Computed values

Formula, Symmetry, System, Theory, Remark, Result, experiment
selenium, "Pm3̄m, no. 221", -, PET-OMAD-S (machine-learned potential), -, volume per atom 22 Å^3/atom, "Se (P21/c): volume = 28.47 Å³/atom (173 K, diffraction)"
Na₂TaNbO₆, "Pm, no. 6", -, r²SCAN, doubtful: it includes the strain energy of another functional's geometry, ΔEf -2.8 eV per atom, -
MgCd₂Se₃, "P2₁, no. 4", -, mBJ, -, directional harmonic mean hole mass ⟨1/mh*⟩⁻¹ 0.594 m0, -
MnAl2Te4, Fmm2, -0.8% biaxial strain in the (001) plane, GGA-PBE, -, calculated bandgap energy 0.5 eV, -
beta-germanium nitride, -, [0001] axis strained uniaxially by +0.8%, HSE06@PBE, -, calculated minimum direct band gap 3.230 eV, -
Sr₂ZrTiO₆, "Amm2, no. 38", -, GGA-PBEsol, -, longest center-to-vertex distance in the Zr coordination polyhedron 2.085 Å, -
ordered Ge₀.₂₅Si₀.₇₅O₂, "C2, no. 5", P = 16 GPa, HSE06@PBE, -, calculated bandgap energy 6.7 eV, -
Zr3Pt, P63/mmc, -, GGA-PBEsol, -, volume per atom 20 Å^3/atom, -
ordered Sn₀.₂Ge₀.₄Si₀.₄, "Cm, no. 8", -, r²SCAN, -, volume per atom 24 Å^3/atom, -
SbVAs₂F₂, "P6̄m2, no. 187", "(0001) in-plane biaxial strain of -4.5%, no out-of-plane cell relaxation", PBE+D3(BJ), -, DOS near EF (about ±0.2 eV) 0.430 states/eV per atom; strain energy per atom 49.92 meV/atom; average in-plane stress (tensile positive) -11.24 GPa, -
HfSnSe₄, "P3̄m1, no. 164", -, PBE+D3(BJ), -, calculated bandgap energy 0.3 eV, -
WMoS4, P-3m1, -, GGA-PBE, doubtful: it includes the strain energy of another functional's geometry, ΔEf -0.9 eV per atom, -
Na₃CuI₄, "R3̄m, no. 166", P = 2 GPa, HSEsol, -, calculated minimum direct band gap 3.469 eV, -
hexagonal delafossite ScCuO₂, -, under biaxial strain of +0.8% in the (0001) plane, GGA-PBE, without LO-TO splitting, highest phonon wavenumber at q = 0 (without LO–TO splitting) 709 cm^-1, -
Ru₃Ni₅Ge₂Si₂, "P3m1, no. 156", under biaxial strain of +0.8% in the (0001) plane, GGA-PBEsol, -, calculated bandgap energy 0.0 eV, -
WHfTe₄, -, "2D sheet, in-plane strain: +1%, biaxial", MACE-MPA-0 (machine-learned potential), -, lowest zone-center optical phonon frequency (negative if imaginary) 50.16 cm^-1, -